[r2SCAN+rVV10] trigonal ScCuSe2 in P3m1: calculated bandgap = 0.8 eV
[r2SCAN+U] orthorhombic TaNi2Bi3O9 in P2_12_12_1: calculated bandgap = 3.2 eV
[r2SCAN+rVV10] double perovskite PtMgLa2O6: calculated bandgap = 2.6 eV
[hybrid DFT (HSE06)] tetragonal Mn2Cd3Te5 in I-4m2: calculated bandgap = 2.3 eV
[hybrid DFT (HSE06)] RbSb2O3I in R3m: calculated bandgap = 3.4 eV
[DFT (r2SCAN)] hexagonal MnNaGe in P6_3/mmc: calculated bandgap = 0.0 eV
[DFT (r2SCAN)] hexagonal MgLiN2 in P6_3/mmc: calculated bandgap = 0.0 eV
[hybrid DFT (HSE06)] TlCaAgTe2 in I-4m2: calculated bandgap = 1.9 eV
[DFT (r2SCAN)] CsTa(AsO4)2 in C2/m: calculated bandgap = 3.7 eV
[r2SCAN+rVV10] Na4(O2)(OH)2 in Cmce: calculated bandgap = 3.4 eV
[hybrid DFT (HSE06)] trigonal ScZnLiN2 in P3m1: calculated bandgap = 3.1 eV
[HSEsol] rock-salt CaPo: calculated bandgap = 2.0 eV
[hybrid DFT (HSE06)] Lu2CdS4 in Fd-3m: calculated bandgap = 2.1 eV [experimental value: band gap = 2.5 eV (powder, 300 K, optical)]
[r2SCAN+rVV10] CsVWCl7 in P42/mmc: calculated bandgap = 0.0 eV
[DD-RSH-CAM with spin-orbit coupling] cubic BiNaCs2Br6 in Fm-3m: calculated bandgap = 4.4 eV
[r2SCAN+D4] monoclinic As3NS4Br2 in Cm: calculated bandgap = 1.5 eV
[r2SCANh] TiO2(B) in C2/m: calculated bandgap = 4.1 eV [experimental value: band gap = 3.0 eV (TiO2 (B), n-type)]
[DFT (r2SCAN)] orthorhombic CaSrSiO4 in Pnma: calculated bandgap = 4.5 eV
[hybrid DFT (HSE06)] monoclinic Ga2Na2O3 in C2/m: calculated bandgap = 3.7 eV
[r2SCAN+rVV10] Tl2HgF4 in Cmmm: calculated bandgap = 2.0 eV
[DFT (r2SCAN)] hexagonal GaPtHf in P6_3mc: calculated bandgap = 0.0 eV
[DD-r2SCANH with spin-orbit coupling] (H3O)2ThBr6 in P321: calculated bandgap = 6.3 eV
[hybrid DFT (HSE06)] orthorhombic CdRb2O2 in Pbcn: calculated bandgap = 2.7 eV
[hybrid DFT (HSE06)] Na3Cu2Te3 in C2/m: calculated bandgap = 1.3 eV
[hybrid DFT (HSE06)] triclinic ordered K2HgI1.5Br2.5 in P1: calculated bandgap = 3.2 eV
[hybrid DFT (HSE06)] Sb2Te2S in P-3m1: calculated bandgap = 0.5 eV
[DFT (PBE)] cubic SnNiMnLi in F-43m: calculated bandgap = 0.0 eV
[DFT (r2SCAN)] MgAs4 in P41212: calculated bandgap = 1.1 eV
[DFT (r2SCAN)] half-Heusler SnPdHf: calculated bandgap = 0.5 eV
[hybrid DFT (HSE06)] HgSiO2 in P6/mmm: calculated bandgap = 0.0 eV
[an optimally tuned hybrid with spin-orbit coupling] PbB4O7 in Pmn21: calculated bandgap = 6.2 eV
[HSEsol] ZnAl2Sb2Te in Cm: calculated bandgap = 1.4 eV